| Crystal | Space group | System | lab value | Functional | Volume [Å³/atom] |
|---|---|---|---|---|---|
| AlInN2 | P-4m2 | +1% uniaxial strain along [100] | - | PET-OMat-S (machine-learned potential) | 13.2 |
| tetragonal CaHf₂N₄Sr | P4mm, tetragonal | - | - | vdW-DF2 | 17.1 |
| rhombohedral Al₅As₄B₂Sb₃ | R3m, rhombohedral | - | - | MACE-MPA-0 (machine-learned potential) | 23.0 |
| trigonal BaNb₂O₈Ti | P3̄m1, trigonal | - | - | DFT-r2SCAN | 17.0 |
| triclinic In₂O₃S₃Si₂ | P1, triclinic | - | - | SevenNet-0 (machine-learned potential) | 18.1 |
| tetragonal AgGaTe₂ | I4̄2d, tetragonal | - | volume = 29.51 Å³/atom (diffraction) | DFT-HSE06 | 30.9 |
| tetragonal GeSi₃Sn₂ | I4̄m2, tetragonal | +1% biaxial strain in the (001) plane | - | GFN1-xTB (tight binding) | 25.9 |
| rhombohedral Cd₅Se₂Te₃ | R3m, rhombohedral | - | - | DFT-r2SCAN | 32.6 |
| hexagonal GaLaPt | P6₃/mmc, hexagonal | - | - | DFT-r2SCAN | 22.8 |
| monoclinic Ca₂N₂S | C2/c, monoclinic | -0.8% uniaxial strain along [010] | - | DFT-r2SCAN | 17.3 |
| monoclinic O₆Sr₅Zn | C2/m, monoclinic | - | - | MACE-MPA-0 (machine-learned potential) | 16.5 |
| tetragonal AgAl₅Ni₄ | P4/mmm, tetragonal | - | - | PET-OMat-S (machine-learned potential) | 12.9 |
| LiHgBr3 | C2/m | - | - | PBEsol+D3(BJ) | 26.1 |
| tetragonal Al₂BP₃ | I4̄m2, tetragonal | - | - | PET-OMAD-S (machine-learned potential) | 17.2 |
| monoclinic NiV₄ | C2/m, monoclinic | - | - | MACE-MPA-0 (machine-learned potential) | 12.8 |
| Cu2ZnSiS2Se2 | C2 | - | - | vdW-DF3-opt2 | 19.5 |
| hcp Au | P6₃/mmc, hexagonal | started as hcp | volume = 17.77 Å³/atom (diffraction) | rSCAN | 17.6 |
| monoclinic Hg₄SSe₃ | Pm, monoclinic | - | - | r2SCAN+rVV10 | 28.4 |
| BaMgHg2Al2 | P-3m1 | - | - | DFT-HSE06 | 25.1 |
| Li3PTe4 | I-43m | - | - | SevenNet-l3i5 (machine-learned potential) | 25.3 |
| Li2S | Pnma | - | Li2S (Fm-3m): volume = 15.62 Å³/atom (diffraction) | MACE-MPA-0+D3(BJ) (machine-learned potential) | 13.6 |
| MgMoN2 | P63/mmc | -3% biaxial strain in the (10-10) plane | unstrained MgMoN2 (P63/mmc): volume = 9.68 Å³/atom (298 K, diffraction) | DFT-r2SCAN | 9.2 |
| orthorhombic BrCl₂Cs₂Cu₂I | Amm2, orthorhombic | +3% uniaxial strain along [001] | - | DFT-HSE06 | 33.5 |
| orthorhombic Ag₄HfMg | Cmmm, orthorhombic | - | - | SevenNet-l3i5 (machine-learned potential) | 18.7 |
| CsAsTe2 | R3m | - | - | DFT (LDA) | 33.1 |
| monoclinic Al₂Ga₂S₇Sr₂Te | Cm, monoclinic | +1.2% uniaxial strain along [100] | - | DFT-r2SCAN | 25.1 |
| tetragonal C₇PbSi₆ | I4̄m2, tetragonal | - | - | DFT-r2SCAN | 11.3 |
| YAgGe2S4 | P2/m | - | - | PET-OMat-S (machine-learned potential) | 21.0 |
| orthorhombic Cu₂GeHgSe₂Te₂ | Fmm2, orthorhombic | -0.8% biaxial strain in the (010) plane | - | DFT-PBEsol | 25.1 |
| CsRhF6 | R-3 | - | - | DFT-PBEsol | 17.7 |
| antifluorite AsRh₂ | - | - | - | MS1 | 15.2 |
| ZnAt2 | P-3m1 | - | - | r2SCAN+D3(BJ) | 34.9 |